DFT results

LuSc4N5 [I4/m]
functional: PBE
calculated energy gap: 0.00 eV

ordered K0.5Na0.5I [R-3m], +3% equibiaxial strain in (0001)
functional: r²SCAN0
calculated lowest direct bandgap: 5.707 eV

Mo [Im-3m], at 12 GPa
functional: PBEsol
unit-cell edge length a: 3.091 Å
crystal density: 10.79 g/cc
⟨dNN⟩: 2.677 Å
shortest Mo–X distance (X in the first shell): 2.677 Å
longest Mo–X distance (X = first-shell neighbor): 2.677 Å
relative change in volume ΔV/V0: -3.852 %
experiment: Mo (Im-3m) at ambient pressure: a = 3.146 Å (X-ray powder camera); Mo (bc cubic, Im-3m) at ambient pressure: density 10.2 g/cm³ (293 K)

Nb2S2SeTe [P3m1]
functional: PBE+D3(BJ)
mean density of states in a window of roughly ±0.2 eV centred on EF: 1.036 states/eV per atom

Li3Cr2Zn3 [P4mm], +0.5% biaxial strain in the (001) plane
functional: PBE
mean density of states in a window of roughly ±0.2 eV centred on EF: 0.508 states/eV per atom
near-EF spin polarization: -13.47 %
largest local magnetic moment (spin contribution): 3.671 μB
E_strained − E_unstrained: 0.059 meV/atom
mean in-plane stress (negative in compression): 0.181 GPa

Ag2LiCl2Br [P3m1], +3% equibiaxial strain in (0001)
functional: PBEsol
unit-cell edge length a: 3.962 Å
c: 9.027 Å
crystal density: 5.054 g/cc
⟨dNN⟩: 2.703 Å
shortest Cl–X distance (X in the first shell): 2.629 Å
longest Cl–X distance (X = first-shell neighbor): 2.758 Å

WMoSe3Te [P3m1]
functional: LDA
hole effective mass mh* harmonically averaged over directions: 1.137 m_e

ordered Hf0.25Ti0.75Si [Pmmm], under an applied pressure of 7.5 GPa
functional: r2SCAN
unit-cell edge length a: 3.651 Å
unit-cell edge length b: 3.803 Å
c: 8.293 Å
crystal density: 6.266 g/cc
⟨dNN⟩: 2.636 Å
shortest Hf–X distance (X in the first shell): 2.636 Å

Fe2Re [P6_3/mmc]
functional: PBE
volume: 11.8 Å3/atom

TiCuBi [P6_3/mmc]
functional: SevenNet-l3i5 (machine-learned potential)
remark: doubtful: it relaxed to a cell whose proportions differ from the given one's by over 8%
bulk elastic modulus: 101 GPa

PbSrZrSnO6 [P4/mmm], lattice fixed to that of BaSrZrSnO6
functional: HSE06@PBE
calculated energy gap: 3.42 eV

sudburyite (PdSb) [P63/mmc], +3% biaxial strain in the (10-10) plane
functional: PBE
volume: 21.5 Å3/atom
experiment: unstrained PdSb (P63/mmc): volume 20.10 Å³/atom (diffraction)

CuAu-ordered GaAlN2 [P-4m2], +2% biaxial strain in the (001) plane
functional: PBE
remark: without LO-TO splitting
maximum zone-center phonon frequency (no LO-TO splitting): 645 cm-1

In3Ga3As4Sb2 [Cm]
functional: PBEsol
E_f: -0.17 eV atom⁻¹

Zr3Nb3C2N4 [P4mm]
functional: PBE
unit-cell edge length a: 3.198 Å
c: 13.65 Å
crystal density: 7.518 g/cc
⟨dNN⟩: 2.229 Å
shortest Zr–X distance (X in the first shell): 2.249 Å
longest Zr–X distance (X = first-shell neighbor): 2.351 Å

InGaSSe, sheet, +0.75% biaxial strain in its plane
functional: SevenNet-0 (machine-learned potential)
remark: without LO-TO splitting
maximum zone-center phonon frequency (no LO-TO splitting): 262 cm-1

ZrVRuSi2 [I-4m2]
functional: SevenNet-0 (machine-learned potential)
E_f: -0.72 eV atom⁻¹

ordered Sn0.5Si0.5O2 [Cmmm], +1.5% equibiaxial strain in (001)
functional: mBJ
calculated energy gap: 3.36 eV

Mg7Ta [Fm-3m]
functional: PBE
volume: 21.1 Å3/atom

Zr3CN2 [Immm]
functional: CHGNet 0.3.0 (machine-learned potential)
volume: 12.5 Å3/atom

SnGe4Si7 [Cm]
functional: mBJ
hole effective mass mh* harmonically averaged over directions: 0.200 m_e

ordered NbAs0.75P0.25 [P1], P1 configuration, 44% heteroatomic pairs
functional: PBEsol
E_f: -0.84 eV atom⁻¹

LiHNb2O6 [R3]
functional: MACE-MPA-0 (machine-learned potential)
remark: without LO-TO splitting
maximum zone-center phonon frequency (no LO-TO splitting): 1232 cm-1

ZnPbO2 [P4mm], under an applied pressure of 3 GPa
functional: PBEsol
unit-cell edge length a: 3.965 Å
c: 3.761 Å
crystal density: 8.554 g/cc
⟨dNN⟩: 2.096 Å
mean Zn-site bond distance (CN = 4): 2.005 Å